{"formula": "monoclinic ordered MgS0.5Se0.5", "sg": "C2/c", "xc": "PET-MAD-S 1.6 (machine-learned potential)", "V/N [A^3/atom]": 19}
{"formula": "tetragonal Ga3VMn2", "sg": "P4/mmm", "xc": "GGA-PBEsol", "V/N [A^3/atom]": 13}
{"formula": "trigonal YGeTaO6", "sg": "P-31c", "xc": "GGA-PBEsol", "V/N [A^3/atom]": 12}
{"formula": "FeSi-type RuSi", "sg": "P213", "case": "+1.5% biaxial strain in the (111) plane", "xc": "GGA-PBEsol", "V/N [A^3/atom]": 13}
{"formula": "tetragonal SnPt2Ba5", "sg": "I4/mcm", "xc": "GGA-PBEsol", "V/N [A^3/atom]": 35}
{"formula": "cubic In2Ge2O7", "sg": "Fd-3m", "xc": "HSE06", "V/N [A^3/atom]": 10, "lab value": "In2Ge2O7 (C2/m): volume 12.54 Å³/atom (diffraction)"}
{"formula": "cubic TaHf", "sg": "Pm-3m", "xc": "HSE06", "V/N [A^3/atom]": 20}
{"formula": "rock-salt CdS", "case": "+3.6% (111) biaxial strain", "xc": "LDA", "V/N [A^3/atom]": 20, "lab value": "unstrained CdS (F-43m): volume 24.81 Å³/atom (diffraction)"}
{"formula": "modified spinel Zn2SiO4", "case": "-2.4% (100) biaxial strain", "xc": "rigid-ion Morse (force field)", "V/N [A^3/atom]": 9, "lab value": "unstrained Zn2SiO4 (Imma): volume 9.90 Å³/atom (diffraction)"}
{"formula": "tetragonal Pd3Y2Mg", "sg": "P4/mmm", "xc": "PET-OMat-S (machine-learned potential)", "V/N [A^3/atom]": 20}
{"formula": "triclinic C12H4I4Te2S4", "sg": "P-1", "xc": "HSE06+D3(BJ)", "V/N [A^3/atom]": 19}
{"formula": "orthorhombic Zr4MgN5", "sg": "Immm", "xc": "PET-OMAD-S (machine-learned potential)", "V/N [A^3/atom]": 12}